Benchmark for C10H10N4 (P-1)

Volume: calculated: r²SCAN+rVV10 8.86 Å³/atom | measured: 9.65 Å³/atom (298 K, diffraction)